Computed values

| Formula | Symmetry | System | Theory | Remark | Result | measured |
|---|---|---|---|---|---|---|
| 2H-CSi | - | hexagonal wurtzite as starting point | r2SCAN meta-GGA | without LO-TO splitting | highest optical phonon frequency at Γ 847 cm-1 | CSi (3-layer polytype, F-43m): highest zone-centre phonon 795 cm⁻¹ (Raman) |
| PbSnMgSe3 | I4mm | - | BEEF-vdW | - | computed lowest direct band-gap energy E_dir 0.708 eV | - |
| triclinic AgC2CuN2O2 | P-1 | 100% unlike-species pairs, P-1 ordering | HSE06+BSE | - | electron–hole binding energy of the lowest direct excitonic state 0.756 eV; energy of the lowest optically active exciton 2.744 eV; 589 nm refractive index with excitonic contributions included 2.326 | - |
| rhombohedral BaBiO3 | - | - | rSCAN | doubtful: it includes the strain energy of another functional's geometry | energy per atom referenced to the C2/m structure 0.81 meV/atom | - |
| ZrPt2Se6 | P-31m | - | rev-vdW-DF2 | - | computed electronic band gap 0.56 eV | - |
| rhombohedral P2Zn | R3m | (11-20) in-plane biaxial strain of -0.5% | PET-OMAD-S (machine-learned potential) | - | cell volume per atom 15.6 Å^3/atom | unstrained P2Zn (P43212): volume 19.82 Å³/atom (diffraction) |
| cubic MoTa | Fd-3m | lattice parameters set to WMo values | OFR2 | - | density of states N(E) averaged over approximately E_F ± 0.2 eV 0.646 states/eV per atom | - |
| beta-Al2O5Ti | Cmcm | - | HSE06 hybrid DFT | - | computed electronic band gap 4.84 eV | - |
| monoclinic ordered NiMo0.75W0.25Se4 | C2 | - | r2SCAN meta-GGA | - | density of states N(E) averaged over approximately E_F ± 0.4 eV 0.591 states/eV per atom | - |
| rhombohedral Cr2MnSe6Sn | R3 | - | r2SCAN meta-GGA | - | max. atomic spin moment m_s 4.392 μ_B | - |
| orthorhombic Ca2MnO3 | Immm | uniaxial [010] strain of +1.2% | rigid-ion Morse (force field) | - | energy relative to the unstrained structure 1.303 meV/atom; stress along the uniaxial loading direction (positive for tension) 2.663 GPa | - |
| monoclinic Ge3PbSSe3 | Cm | - | vdW-DF2 | - | computed lowest direct band-gap energy E_dir 1.026 eV | - |
| rhombohedral HfS3SeW | R3m | - | rVV10 | - | cell volume per atom 21.0 Å^3/atom | - |
| trigonal PdRu | P-3m1 | - | r2SCAN meta-GGA | - | bulk elastic modulus 243 GPa | - |
| cubic Ge4Ni3PtRh4 | P-43m | at p = 3 GPa | OFR2 | - | density of states N(E) averaged over approximately E_F ± 0.4 eV 0.453 states/eV per atom | - |
| tetragonal FeMnZn2 | I4/mmm | at p = 3 GPa | OFR2 | - | net spin moment 1.33 Bohr magnetons per atom | - |